{"compound": "Cu2Ga2Te3S", "space_group": "C2", "method": "HSE06 hybrid DFT", "high-frequency dielectric constant": 8.96, "refractive index": 2.99, "birefringence Δn": 0.032, "reflectivity below the band gap": 0.249, "αel [Å³ per formula unit]": 34.0}
{"compound": "Na2MnCl4", "space_group": "Pbam", "method": "r²SCAN+U and HSE06", "high-frequency dielectric constant": 2.72, "ionic permittivity": 4.83, "refractive index": 1.65, "birefringence Δn": 0.041, "reflectivity below the band gap": 0.060, "αel [Å³ per formula unit]": 13.8}
{"compound": "LaTa3O9", "space_group": "P21/m, No. 11", "method": "HSE06 hybrid DFT", "high-frequency dielectric constant": 4.51, "refractive index": 2.12, "birefringence Δn": 0.128, "reflectivity below the band gap": 0.129, "αel [Å³ per formula unit]": 22.0}
{"compound": "yttrium monoaluminate (YAlO3)", "space_group": "Pmc21, No. 26", "lab value": "YAlO3 (Pnma): size of the birefringence 0.017 (single crystal, at 589 nm); YAlO3 (orthorhombic distorted perovskite (Pbnm), Pnma): electronic permittivity 3.625 (single crystal, along b, 300 K, spectroscopic ellipsometry); YAlO3 (perovskite): refractive index 1.94 (emission peak 347 nm)", "method": "HSE06 hybrid DFT", "high-frequency dielectric constant": 3.57, "refractive index": 1.89, "birefringence Δn": 0.042, "reflectivity below the band gap": 0.095, "αel [Å³ per formula unit]": 6.02}
{"compound": "calcium pyrotantalate (Ca2Ta2O7)", "space_group": "C2/m, No. 12", "method": "HSE06 hybrid DFT", "high-frequency dielectric constant": 3.05, "refractive index": 1.75, "birefringence Δn": 0.076, "reflectivity below the band gap": 0.074, "αel [Å³ per formula unit]": 17.1}
{"compound": "wolframite-type magnesium tungsten oxide", "space_group": "P2/c, No. 13", "lab value": "refractive index 2.167 (at 1064 nm, greatest principal value, prisms)", "method": "r2SCAN meta-GGA", "high-frequency dielectric constant": 4.10, "ionic permittivity": 9.23, "refractive index": 2.03, "birefringence Δn": 0.211, "reflectivity below the band gap": 0.115, "αel [Å³ per formula unit]": 7.96}
{"compound": "MgAl2Te4", "space_group": "I-42m", "method": "r²SCAN and r²SCAN+rVV10", "high-frequency dielectric constant": 6.39, "ionic permittivity": 2.22, "refractive index": 2.53, "birefringence Δn": 0.073, "reflectivity below the band gap": 0.188, "αel [Å³ per formula unit]": 34.3}
{"compound": "Ba2V4Te3O18", "space_group": "C2/c, No. 15", "method": "HSE06 hybrid DFT", "high-frequency dielectric constant": 3.79, "refractive index": 1.95, "birefringence Δn": 0.138, "reflectivity below the band gap": 0.103, "αel [Å³ per formula unit]": 47.5}
{"compound": "alpha-PbO2-type magnesium difluoride", "lab value": "MgF2 (P42/mnm): refractive index 1.38 (approximate), size of the birefringence 0.012 (single crystal, green light, optically positive); MgF2 (rutile, P42/mnm): electronic permittivity 1.9", "method": "HSE06 hybrid DFT", "high-frequency dielectric constant": 1.93, "refractive index": 1.39, "birefringence Δn": 0.009, "reflectivity below the band gap": 0.027, "αel [Å³ per formula unit]": 1.82}
{"compound": "Co(N2H5)2(SO4)2", "space_group": "P-1, No. 2", "method": "r²SCAN+U+rVV10 and HSE06", "high-frequency dielectric constant": 2.58, "ionic permittivity": 3.36, "refractive index": 1.60, "birefringence Δn": 0.031, "reflectivity below the band gap": 0.054, "αel [Å³ per formula unit]": 17.2}
{"compound": "glaserite-type K3YV2O8", "method": "r2SCAN meta-GGA", "high-frequency dielectric constant": 3.15, "refractive index": 1.77, "birefringence Δn": 0.009, "reflectivity below the band gap": 0.078, "αel [Å³ per formula unit]": 22.7, "highest polar longitudinal optical phonon frequency [cm^-1]": 1011}
{"compound": "KIn5S8", "space_group": "C2/m, No. 12", "method": "r2SCAN meta-GGA", "remark": "has imaginary modes", "high-frequency dielectric constant": 6.11, "refractive index": 2.47, "birefringence Δn": 0.109, "reflectivity below the band gap": 0.180, "αel [Å³ per formula unit]": 50.5, "highest polar longitudinal optical phonon frequency [cm^-1]": 368}
{"compound": "AgInTeSe", "space_group": "I212121", "method": "r²SCAN and r²SCAN+rVV10", "high-frequency dielectric constant": 9.12, "ionic permittivity": 2.78, "refractive index": 3.02, "birefringence Δn": 0.033, "reflectivity below the band gap": 0.253, "αel [Å³ per formula unit]": 21.2}
{"compound": "Cu2GaAlSe4", "space_group": "I-42m, No. 121", "lab value": "CuAl0.5Ga0.5Se2 (alloy, I-42d): electronic permittivity 6.48 (single crystal, in the basal plane, from reflectivity at 3000-4000 cm-1, infrared reflectivity)", "method": "r2SCAN meta-GGA", "high-frequency dielectric constant": 8.22, "ionic permittivity": 2.22, "refractive index": 2.87, "birefringence Δn": 0.082, "reflectivity below the band gap": 0.233, "αel [Å³ per formula unit]": 29.3}
{"compound": "SrSi6N8", "space_group": "Imm2", "method": "HSE06 hybrid DFT", "high-frequency dielectric constant": 4.19, "refractive index": 2.05, "birefringence Δn": 0.051, "reflectivity below the band gap": 0.118, "αel [Å³ per formula unit]": 21.7}
{"compound": "Al5P3Se3", "space_group": "Pmm2, No. 25", "method": "r2SCAN meta-GGA", "high-frequency dielectric constant": 6.38, "ionic permittivity": 2.47, "refractive index": 2.53, "birefringence Δn": 0.003, "reflectivity below the band gap": 0.187, "αel [Å³ per formula unit]": 38.0}